With TASK, we obtain for an As vacancy near the interface of pseudomorphic In₀.₅Al₀.₅As on In₀.₅Ga₀.₅As(001) (d_int = 3.7 Å in In₀.₅Ga₀.₅As (interface #1), 1NN shell: 2 Ga, 2 In) (remark: one site in one model; shallow levels aren't counted) a thermodynamically stable charge state for EF at the In₀.₅Ga₀.₅As valence band maximum of 1 e and a lowest-energy charge state with the Fermi level at the In₀.₅Ga₀.₅As CBM of -1 e.
Calculations on MoCl₅(ads) on CH₃-precovered Mo(321) with a CH₃ areal density of 7.2 × 10^14 cm⁻² (surface cell area 1.11 nm²) with rev-vdW-DF2 (remark: this method missed its lab check on clean surfaces; the layer rearranges into a higher form than its reference, and a lower one may exist; an adsorbed state may be short-lived; it may split as it lands; the search may have missed a lower arrangement of the layer) yield a weakening of adsorption relative to the clean surface (positive if weaker) of 4.18 eV.
Calculations on a Zn atom (bonded to 4 O at 1.95 to 2.08 Å) (the higher in coupling of 2 such) in amorphous GaZnO_x (Ga/Zn = 1/5) (pristine structure from quench run 5) with LAK on r2SCAN geometries (remark: such values missed their lab check; a learned potential made the glass) yield a ⁶⁷Zn quadrupolar coupling constant C_Q of 19.7 MHz.
With RPBE, we obtain for Ni₃Sn₄ (C2/m, No. 12) (Ni3Sn4-type structure, axes b < c < a, β = 105°) a lattice constant a of 12.414 Å, a unit-cell parameter b of 4.141 Å, a lattice parameter c of 5.320 Å and a unit cell parameter beta of 105.04 deg. As measured, it has a = 12.214, b = 4.06, c = 5.219 Å (diffraction, on the paper's own axes).
With harmonic transition-state theory on r2SCAN+rVV10//rev-vdW-DF2, we obtain for Mo(NH₃)P(PF₃)₄(ad) → Mo(NH₃)(PF₃)₄(ad) + P(ad) on β-Mo₂N(001) (Mo/N-terminated) (remark: the same calculation in rev-vdW-DF2 missed its lab check on barriers) a decadic logarithm of the forward rate coefficient in s⁻¹ at 200 °C of 3.5, a decadic logarithm of the forward rate coefficient in s⁻¹ at 300 °C of 5.1, a decadic logarithm of the forward rate coefficient in s⁻¹ at 400 °C of 6.3 and a log₁₀(k_−1/s⁻¹), reverse step, per site with θ = 1 for each reacting adsorbate, T = 300 °C of 3.7.
Calculations on the reaction CH* → C* + H* on Rh(211) precovered with 5.6 C per nm² (1.07 nm² cell) with rev-vdW-DF2 (remark: this method missed its lab check on clean surfaces' barriers; the layer has a lower arrangement that the search missed; the surface itself rearranges; counts from the reactant's rearranged layer) yield a transition-state energy relative to that on the clean surface, both referenced to the gas phase of 0.68 eV.
With RPBE on r2SCAN geometries, we obtain for In incorporated on the Zr sublattice (In_Zr) in ZrC (Fm3̄m, No. 225) (remark: not checked against measurements) an In impurity formation energy, referenced to bulk In and bulk Zr of 5.96 eV.
With HSE06 (partly with r2SCAN force constants) + T-matrix and Boltzmann transport, we obtain for Mg incorporated on the Hf sublattice (Mg_Hf) in monoclinic HfO₂ (q = +1, S = 1/2, n_def = 1 × 10²⁰ cm⁻³, no scattering by free electrons or holes) (remark: the same calculation in r2SCAN missed its lab check on dopants that give free carriers; leaves out scattering by the defect's spin or reorientation; the host's anharmonic force constants fit less well than usual) an average defect scattering rate of 1.5 THz phonons from mass contrast alone of 0.73 ns⁻¹, an average defect scattering rate of 2 THz phonons from mass contrast alone of 2.2 ns⁻¹, an average defect scattering rate of 3 THz phonons from mass contrast alone of 13 ns⁻¹, an average defect scattering rate of 4 THz phonons from mass contrast alone of 37 ns⁻¹, an average defect scattering rate of 6 THz phonons from mass contrast alone of 51 ns⁻¹ and an average defect scattering rate of 8 THz phonons from mass contrast alone of 19 ns⁻¹.